DFT results

CsPbCl2Br (space group P4/mmm), (100) in-plane biaxial strain of +1.2%
functional: PET-OMAD-S+D3(BJ) (machine-learned potential)
volume per atom: 36.5 Å3/atom

GdBi2O4I (space group P4/mmm)
functional: DFT (PBEsol)
lattice constant a: 3.918 Å
lattice constant c: 9.509 Å
mass density: 8.717 g cm⁻³
average distance from each atom to its closest neighbor: 2.430 Å
shortest bond length from Gd to its first coordination sphere: 2.403 Å
longest Gd bond length in the first coordination shell: 2.403 Å
experiment: a = 3.926, c = 9.578 Å (diffraction)

VNbO4 (space group Pc), (001) in-plane biaxial strain of +1.6%
functional: r2SCAN meta-GGA
total magnetic moment per atom: 0.33 Bohr magnetons per atom

TiNb2TaSi4 (space group Pmm2), uniaxial strain ∥ [100]: -1%
functional: DFT (PBEsol)
volume per atom: 15.3 Å3/atom

Sc2TaVO8 (space group I-4)
functional: DFT (PBEsol)
hole effective mass mh* harmonically averaged over directions: 2.017 m_e

wolframite-type ScNbO4 (space group P2/c), -1% biaxial strain in the (001) plane
functional: HSEsol
theoretical smallest valence-to-conduction band gap at the same k-point: 5.021 eV
experiment: unstrained ScNbO4 (monoclinic wolframite-type, P2/c): band gap = 4.8 eV (powder, UV-vis diffuse reflectance)

Ta2Nb2CuAgAl10 (space group I4/mmm), (001) biaxial strain, ε∥ = +3%, ε⊥ = 0
functional: PW91
remark: doubtful: the average over energy may be far from the value at the Fermi level itself, and can even change the other way
DOS near EF (about ±0.4 eV): 0.608 states/eV per atom

KBiRu2O6 (space group P4/mmm)
functional: MACE-MPA-0 (machine-learned potential)
volume per atom: 12.6 Å3/atom

NiSi2 (space group Fm-3m)
functional: revPBE
N(EF): 0.308 states/eV per atom
average Fermi velocity: 7.032 10⁵ m/s
Voigt–Reuss–Hill shear modulus: 48.45 GPa
isotropic Young's modulus in the Voigt–Reuss–Hill (VRH) scheme: 130.8 GPa
second-order elastic constant C11: 183.8 GPa
second-order elastic constant C12: 125.4 GPa

TaTiCN (space group R3m)
functional: DFT (PBEsol)
DOS near EF (about ±0.2 eV): 0.326 states/eV per atom
average Fermi velocity: 6.848 10⁵ m/s

β-Sb2Te3 (space group C2/m)
functional: MACE-MPA-0+D3(BJ) (machine-learned potential)
volume per atom: 30.7 Å3/atom
experiment: Sb2Te3 (R-3m): volume = 31.24 Å³/atom (diffraction)

K2TeCl6 (space group Fm-3m), at 1 GPa
functional: DFT (PBEsol)
volume per atom: 26.7 Å3/atom
experiment: K2TeCl6 (Fm-3m) at ambient pressure: volume = 28.96 Å³/atom (diffraction)

cubic perovskite PbTiO3, Pm-3m starting model
functional: PBE+U
theoretical smallest valence-to-conduction band gap at the same k-point: 1.991 eV

cubic BaTiO3, (110) in-plane biaxial strain of -4.5%
functional: GW (G0W0@PBE)
theoretical smallest valence-to-conduction band gap at the same k-point: 2.835 eV
experiment: unstrained BaTiO3 (Pm-3m): band gap = 3.41 eV (thermal gap from high-temperature equilibrium conductivity (above 600 C), conductivity minimum vs PO2)

Al6C3O2 (space group R-3m)
functional: MACE-MPA-0 (machine-learned potential)
Voigt–Reuss–Hill shear modulus: 55.29 GPa
isotropic Young's modulus in the Voigt–Reuss–Hill (VRH) scheme: 148.9 GPa
second-order elastic constant C11: 236.2 GPa
second-order elastic constant C12: 127.5 GPa
second-order elastic constant C13: 115.6 GPa
second-order elastic constant C33: 261.8 GPa

Ba2LaSbO6 (space group R-3)
functional: DFT (PBEsol)
volume per atom: 15.9 Å3/atom

In2CS (space group P3m1), (0001) in-plane biaxial strain of +2%
functional: MACE-MPA-0 (machine-learned potential)
volume per atom: 21.7 Å3/atom

GeO (space group Pmn21)
functional: rev-vdW-DF2
volume per atom: 16.1 Å3/atom

DyFeCo4 (space group P-6m2), (0001) in-plane biaxial strain of -0.5%
functional: DFT (PBEsol)
lattice constant a: 4.798 Å
lattice constant c: 3.930 Å
mass density: 9.623 g cm⁻³
average distance from each atom to its closest neighbor: 2.455 Å
shortest bond length from Co to its first coordination sphere: 2.383 Å
longest Co bond length in the first coordination shell: 2.415 Å

AlPO4 (space group P21)
functional: PBE0@PBE
theoretical bandgap energy: 8.11 eV
experiment: AlPO4 (phase not stated): optical gap = 8.1 eV

zinc-blende Si0.5Ge0.5, under +1.8% shear between [110] and [001]
functional: PBE0
theoretical smallest valence-to-conduction band gap at the same k-point: 3.136 eV

MnZn3 (space group P63/mmc)
functional: RPBE
total magnetic moment per atom: 0.77 Bohr magnetons per atom

Mg2Cd2Te3Se (space group C2)
functional: DFT (PBEsol)
shortest bond length from Se to its first coordination sphere: 2.578 Å
longest Se bond length in the first coordination shell: 2.672 Å

YGa4AlN6 (space group Cm)
functional: r2SCAN meta-GGA
remark: without LO-TO splitting
highest Γ-point phonon frequency: 752 cm-1